Calculations on the (11-20) surface of InGaPAs [R3m] (4.1 Å film) with HSE06@PBE yield a computed band-gap energy of 2.39 eV.
With LDA, we obtain for an orthorhombic NiPdSi2(110) slab [No. 25] (11.4 Å film) a computed band-gap energy of 0.00 eV.
With r²SCAN, we obtain for a 2D slab of Ga3Se2S a computed band-gap energy of 2.72 eV.
With PBEsol, we obtain for a monoclinic ordered Zr0.5Ti0.5O2(100) slab [No. 12] (15.2 Å film) a computed band-gap energy of 1.95 eV. Measurements on bulk Zr0.5Ti0.5O2 (alloy, Pbcn) find a band gap of 3.65 eV (diffuse reflectance at room temperature).
With AM05, we obtain for a CuPt-ordered In0.5Ga0.5Sb(11-20) slab (11.4 Å film) a computed band-gap energy of 0.45 eV. When bulk In0.5Ga0.5Sb (alloy, F-43m) is measured, the band gap is 0.43 eV.
With r2SCAN+D3(BJ), we obtain for a 2H-SiC(11-20) slab (9.3 Å film, hydrogen-capped) a computed band-gap energy of 3.28 eV. Measurements on bulk SiC (2H, P63mc) find a band gap of 3.2 eV.
Calculations on a rhombohedral Mg2AsI(11-20) slab [No. 160] (8.8 Å film) with PBE yield a computed band-gap energy of 1.34 eV.
With HSE06@PBE, we obtain for a sheet of In2SeS [P3m1] (3 layers) a computed band-gap energy of 1.55 eV.